Within DFT-PBE, ordered Zr0.5Hf0.5N (P4/mmm, No. 123) is found to have a bulk elastic modulus of 262 GPa.
Within HSE06@PBE, ordered In0.75Ga0.25P (Pmm2, No. 25) is found to have a theoretical electronic band gap of 1.6 eV. When In0.75Ga0.25P (P63mc) is measured, the band gap is 1.6 eV (nanostructure, 10 K, photoluminescence assigned to band-to-band emission).
Within DFT-r2SCAN, aluminium phosphide (R-3m, No. 166) is found to have a density ρ of 3.203 g cm⁻³, a mean nearest-neighbour distance of 2.744 angstrom, a cell length a of 2.796 angstrom, a cell parameter along the c axis of 13.31 angstrom and a P-site bond length averaged over the 12 nearest neighbours of 2.770 angstrom. Experiment gives AlP (cubic, F-43m) a density of 2.4 g/cm³ (300 K).
ordered Mg0.5Zn0.5Al2O4 (F-43m, No. 216) (under biaxial strain of +2.25% in the (001) plane, other dimensions fixed) was studied in rigid-ion Morse (force field), where its energy difference ΔE with respect to the unstrained lattice equals 12.98 meV/atom and its mean biaxial stress (tension positive) equals 9.367 GPa.
antifluorite magnesium silicide was studied in SevenNet-l3i5 (machine-learned potential), where its isotropic shear modulus μ (Hill approximation) equals 24.96 GPa, its aggregate Young's modulus Y (VRH) equals 65.42 GPa, its elastic modulus C11 equals 90.84 GPa, its elastic modulus C12 equals 40.80 GPa, its elastic modulus C44 equals 24.93 GPa and its Poisson's ratio νH in the Hill approximation equals 0.310. Experimentally, it has a shear modulus of 47.6 GPa (Voigt average from measured stiffnesses), a Young's modulus of 120 GPa (antifluorite), a C11 of 121 GPa (single crystal, 298 K, adiabatic), a C12 of 22 GPa, a C44 of 46.4 GPa (sound velocities) and a Poisson's ratio of 0.18.
Within PW91, cadmium antimonide (Pmmm, No. 47) (remark: doubtful: it includes the strain energy of another functional's geometry) is found to have an energy difference ΔE with respect to the Pbca phase of 153.0 meV/atom.
HfSSe (P3m1) was studied in DFT (LDA), where its theoretical direct band gap equals 1.399 eV.
Within PET-MAD-S 1.6 (machine-learned potential), zinc silicon nitride (R3m, No. 160) is found to have an isotropic shear modulus μ (Hill approximation) of 98.29 GPa, an aggregate Young's modulus Y (VRH) of 250.7 GPa, an elastic modulus C11 of 347.9 GPa, an elastic modulus C12 of 112.5 GPa, an elastic modulus C13 of 95.45 GPa and an elastic modulus C33 of 369.6 GPa.
Within DFT-PBE, ordered Ge0.5Si0.5O2 (C2, No. 5) (ε_biax = -1.6% in the (001) plane) is found to have an electron effective mass m* of 0.59 mₑ.
Within SevenNet-0 (machine-learned potential), MgInAlO4 (R3m) (+1% uniaxial strain along [1-100]) is found to have an energy difference ΔE with respect to the unstrained lattice of 0.534 meV/atom and a σ (uniaxial, tension positive) of 1.490 GPa.
titanium trialuminide (C2/m, No. 12) was studied in DFT-r2SCAN, where its cell length a equals 9.540 angstrom, its length of lattice vector b equals 2.852 angstrom, its cell parameter along the c axis equals 9.605 angstrom, its density ρ equals 3.297 g cm⁻³, its mean nearest-neighbour distance equals 2.765 angstrom and its conventional unit-cell parameter β equals 96.68 °. Experimentally, TiAl3 (I4/mmm) has a density of 3.4 g/cm³.
ordered Mg0.5Zn0.5O (R-3m, No. 166) (ε_biax = -0.75% in the (0001) plane) was studied in PET-OMat-S (machine-learned potential), where its minimum optical phonon frequency ω_min at the Γ point (imaginary modes negative) equals 155.9 cm⁻¹.